## AuAgCu in Imm2
DFT-r2SCAN results
remark: doubtful: two programs disagree under PBEsol
a-axis lattice constant: 2.874 angstrom

## MgAg₂GeS₄ in I4̄
DFT-r2SCAN results
a-axis lattice constant: 5.753 angstrom
c-axis lattice parameter: 10.81 angstrom
ρ: 4.091 g/cm3
average nearest-neighbor distance ⟨dNN⟩: 2.339 angstrom
average bond length from Ag to its 4 closest atoms: 2.562 angstrom

## tin silicide (SnSi₅) in P3m1, (0001)-plane biaxial strain: -1.5%
DFT-r2SCAN results
a-axis lattice constant: 3.917 angstrom
c-axis lattice parameter: 9.841 angstrom
ρ: 3.292 g/cm3
average nearest-neighbor distance ⟨dNN⟩: 2.377 angstrom
minimum distance from Si to its nearest neighbors: 2.336 angstrom
distance from Si to its farthest first-shell neighbor: 2.591 angstrom

## W-Mn-Ga compound WMn₂Ga in P4/mmm
DFT-PBEsol results
a-axis lattice constant: 2.974 angstrom
c-axis lattice parameter: 5.656 angstrom
ρ: 12.06 g/cm3
average nearest-neighbor distance ⟨dNN⟩: 2.533 angstrom
average bond length from Mn to its 12 closest atoms: 2.657 angstrom

## AsCl₂Br in P1
HSE06+D3 results
a-axis lattice constant: 4.637 angstrom
lattice parameter b: 5.745 angstrom
c-axis lattice parameter: 6.499 angstrom
ρ: 2.579 g/cm3
average nearest-neighbor distance ⟨dNN⟩: 2.219 angstrom
minimum distance from As to its nearest neighbors: 2.178 angstrom

## silver titanium telluride (Ag₄TiTe₄) in I4̄2m
DFT-r2SCAN results
a-axis lattice constant: 6.458 angstrom
c-axis lattice parameter: 12.71 angstrom
ρ: 6.200 g/cm3
average nearest-neighbor distance ⟨dNN⟩: 2.719 angstrom
minimum distance from Te to its nearest neighbors: 2.693 angstrom
distance from Te to its farthest first-shell neighbor: 2.867 angstrom

## K₂H₂S in C2/c
DFT-r2SCAN results
a-axis lattice constant: 9.245 angstrom
lattice parameter b: 5.220 angstrom
c-axis lattice parameter: 9.110 angstrom
ρ: 1.817 g/cm3
average nearest-neighbor distance ⟨dNN⟩: 2.140 angstrom
interaxial angle β in the conventional cell: 111.0 deg

## BaFeTeO₆ in P312
DFT-r2SCAN results
remark: doubtful
a-axis lattice constant: 5.169 angstrom
average nearest-neighbor distance ⟨dNN⟩: 2.017 angstrom

## half-Heusler TiPtGe in F4̄3m
DFT-HSE06 results
a-axis lattice constant: 5.931 angstrom
ρ: 10.04 g/cm3
average nearest-neighbor distance ⟨dNN⟩: 2.568 angstrom
minimum distance from Pt to its nearest neighbors: 2.568 angstrom
distance from Pt to its farthest first-shell neighbor: 2.568 angstrom
experimental value: a = 5.935 Å (powder, diffraction)

## ScGeSe₃ in Cmc2₁, (010)-plane biaxial strain: +0.5%
r2SCAN+rVV10 results
a-axis lattice constant: 3.797 angstrom
lattice parameter b: 18.84 angstrom
c-axis lattice parameter: 6.733 angstrom
ρ: 4.889 g/cm3
average nearest-neighbor distance ⟨dNN⟩: 2.567 angstrom
minimum distance from Se to its nearest neighbors: 2.481 angstrom

## beryllium zinc sulfide (BeZn₃S₄) in P4̄3m
DFT-r2SCAN results
a-axis lattice constant: 5.259 angstrom
ρ: 3.806 g/cm3
average nearest-neighbor distance ⟨dNN⟩: 2.213 angstrom
minimum distance from S to its nearest neighbors: 2.146 angstrom
distance from S to its farthest first-shell neighbor: 2.324 angstrom

## lead cadmium tin antimonide (PbCdSn₂Sb₄) in I4̄, (001)-plane biaxial strain: -0.8%
DFT-r2SCAN results
a-axis lattice constant: 6.762 angstrom
c-axis lattice parameter: 13.24 angstrom
ρ: 5.725 g/cm3
average nearest-neighbor distance ⟨dNN⟩: 2.877 angstrom
minimum distance from Cd to its nearest neighbors: 2.866 angstrom
distance from Cd to its farthest first-shell neighbor: 2.866 angstrom

## Ba2CuNiO4 in C2/m, -1% biaxial strain in the (001) plane
DFT-HSE06 results
a-axis lattice constant: 9.078 angstrom
lattice parameter b: 5.772 angstrom
c-axis lattice parameter: 4.817 angstrom
ρ: 6.065 g/cm3
average nearest-neighbor distance ⟨dNN⟩: 2.086 angstrom
minimum distance from Cu to its nearest neighbors: 1.950 angstrom

## Ba₂SeH₂ in I4/mmm
DFT-HSE06 results
a-axis lattice constant: 4.186 angstrom
c-axis lattice parameter: 13.84 angstrom
ρ: 4.871 g/cm3
average nearest-neighbor distance ⟨dNN⟩: 2.807 angstrom
minimum distance from Ba to its nearest neighbors: 2.634 angstrom
distance from Ba to its farthest first-shell neighbor: 2.634 angstrom

## BaSi₃In in Fmm2
DFT-PBEsol results
a-axis lattice constant: 6.735 angstrom
lattice parameter b: 6.809 angstrom
c-axis lattice parameter: 9.780 angstrom
ρ: 4.982 g/cm3
average nearest-neighbor distance ⟨dNN⟩: 2.746 angstrom
average bond length from Si to its 4 closest atoms: 2.608 angstrom

## Ga₂AlBP₄ in R3m, (112̄0)-plane biaxial strain: -1.5%
DFT-r2SCAN results
a-axis lattice constant: 3.677 angstrom
c-axis lattice parameter: 36.10 angstrom
ρ: 3.508 g/cm3
average nearest-neighbor distance ⟨dNN⟩: 2.189 angstrom
minimum distance from Ga to its nearest neighbors: 2.287 angstrom
distance from Ga to its farthest first-shell neighbor: 2.323 angstrom

## cobalt aluminum silicide (Co₂AlSi₂) in P3̄m1, (0001)-plane biaxial strain: +1%
DFT-r2SCAN results
a-axis lattice constant: 3.932 angstrom
c-axis lattice parameter: 4.561 angstrom
ρ: 5.464 g/cm3
average nearest-neighbor distance ⟨dNN⟩: 2.271 angstrom
minimum distance from Al to its nearest neighbors: 2.386 angstrom
distance from Al to its farthest first-shell neighbor: 2.386 angstrom

## Rb₂OsO₂F₄ in C2/m
DFT-r2SCAN results
a-axis lattice constant: 10.11 angstrom
lattice parameter b: 6.115 angstrom
c-axis lattice parameter: 4.768 angstrom
ρ: 5.285 g/cm3
average nearest-neighbor distance ⟨dNN⟩: 2.115 angstrom
interaxial angle β in the conventional cell: 90.91 deg

## yttrium nickel boride (YNiB₂) in Amm2, external pressure of 2 GPa
DFT-r2SCAN results
a-axis lattice constant: 3.799 angstrom
lattice parameter b: 4.776 angstrom
c-axis lattice parameter: 5.920 angstrom
ρ: 5.231 g/cm3
average nearest-neighbor distance ⟨dNN⟩: 1.960 angstrom
minimum distance from Y to its nearest neighbors: 2.707 angstrom

## barium silver telluride (BaAg₂Te₂) in I4/mmm
DFT-HSE06 results
a-axis lattice constant: 4.430 angstrom
c-axis lattice parameter: 15.02 angstrom
ρ: 6.851 g/cm3
average nearest-neighbor distance ⟨dNN⟩: 3.054 angstrom

## Al5AsSb4 in Imm2
DFT-r2SCAN results
a-axis lattice constant: 4.303 angstrom
lattice parameter b: 21.52 angstrom
c-axis lattice parameter: 6.071 angstrom
ρ: 4.117 g/cm3
average nearest-neighbor distance ⟨dNN⟩: 2.593 angstrom
minimum distance from Sb to its nearest neighbors: 2.657 angstrom

## Ga₂STe₂ in Imm2
DFT-r2SCAN results
a-axis lattice constant: 4.136 angstrom
lattice parameter b: 12.02 angstrom
c-axis lattice parameter: 5.871 angstrom
ρ: 4.856 g/cm3
average nearest-neighbor distance ⟨dNN⟩: 2.395 angstrom

## Sn₂Sb₂Te₅ in Cm
DFT-r2SCAN results
a-axis lattice constant: 13.97 angstrom
lattice parameter b: 6.238 angstrom
c-axis lattice parameter: 9.897 angstrom
ρ: 6.073 g/cm3
average nearest-neighbor distance ⟨dNN⟩: 2.946 angstrom
interaxial angle β in the conventional cell: 134.8 deg

## ordered Cu₂ZnSnSe₃.₅S₀.₅ in P1, external pressure of 3 GPa
DFT-r2SCAN results
a-axis lattice constant: 6.513 angstrom
lattice parameter b: 6.816 angstrom
c-axis lattice parameter: 7.838 angstrom
ρ: 5.761 g/cm3
average nearest-neighbor distance ⟨dNN⟩: 2.360 angstrom
minimum distance from Zn to its nearest neighbors: 2.335 angstrom

## Ag₂HgBr₂I₂ in P1, (010)-plane biaxial strain: +0.75%
DFT-r2SCAN results
a-axis lattice constant: 6.101 angstrom
lattice parameter b: 6.298 angstrom
c-axis lattice parameter: 7.711 angstrom
ρ: 5.579 g/cm3
average nearest-neighbor distance ⟨dNN⟩: 2.725 angstrom
minimum distance from Ag to its nearest neighbors: 2.697 angstrom

## ordered Sc₀.₅Al₀.₅N in P4̄m2, external pressure of 1.5 GPa
DFT-PBEsol results
a-axis lattice constant: 3.244 angstrom
c-axis lattice parameter: 4.636 angstrom
ρ: 3.401 g/cm3
average nearest-neighbor distance ⟨dNN⟩: 1.961 angstrom
minimum distance from Al to its nearest neighbors: 1.927 angstrom
distance from Al to its farthest first-shell neighbor: 1.927 angstrom

## sodium aluminum gallium oxide (Na₃AlGa₂O₆) in C2/m
DFT-PBEsol results
a-axis lattice constant: 5.108 angstrom
lattice parameter b: 8.846 angstrom
c-axis lattice parameter: 5.592 angstrom
ρ: 4.572 g/cm3
average nearest-neighbor distance ⟨dNN⟩: 2.059 angstrom
interaxial angle β in the conventional cell: 107.7 deg

## IrO₂ (iridium oxide) in P4₂/mnm
DFT-r2SCAN results
a-axis lattice constant: 4.487 angstrom
c-axis lattice parameter: 3.162 angstrom
ρ: 11.70 g/cm3
average nearest-neighbor distance ⟨dNN⟩: 1.959 angstrom
minimum distance from O to its nearest neighbors: 1.959 angstrom
distance from O to its farthest first-shell neighbor: 1.994 angstrom
experimental value: a = 4.49, c = 3.14 Å (rutile), density 11.7 g/cm³

## hP12-tungsten diboride
DFT-r2SCAN results
a-axis lattice constant: 3.010 angstrom
c-axis lattice parameter: 13.97 angstrom
ρ: 12.45 g/cm3
average nearest-neighbor distance ⟨dNN⟩: 1.936 angstrom
experimental value: a = 2.983, c = 13.879 Å (hexagonal); WB2 (hexagonal): density 12.75 g/cm³

## TaSiAs in P4/nmm
DFT-PBEsol results
a-axis lattice constant: 3.480 angstrom
c-axis lattice parameter: 7.854 angstrom
ρ: 9.917 g/cm3
average nearest-neighbor distance ⟨dNN⟩: 2.596 angstrom
experimental value: a = 3.499, c = 7.857 Å (diffraction)

## zinc metasilicate ilmenite
DFT-HSE06 results
a-axis lattice constant: 4.744 angstrom
c-axis lattice parameter: 13.81 angstrom
ρ: 5.236 g/cm3
average nearest-neighbor distance ⟨dNN⟩: 1.811 angstrom
minimum distance from Si to its nearest neighbors: 1.770 angstrom
distance from Si to its farthest first-shell neighbor: 1.806 angstrom
experimental value: a = 4.746, c = 13.757 Å (ilmenite), density 5.253 g/cm³ (ilmenite, X-ray density, powder X-ray diffraction)

## Cs6H4IBr in C2/m
DFT-r2SCAN results
a-axis lattice constant: 25.04 angstrom
lattice parameter b: 4.803 angstrom
c-axis lattice parameter: 8.316 angstrom
ρ: 3.548 g/cm3
average nearest-neighbor distance ⟨dNN⟩: 3.312 angstrom
interaxial angle β in the conventional cell: 109.3 deg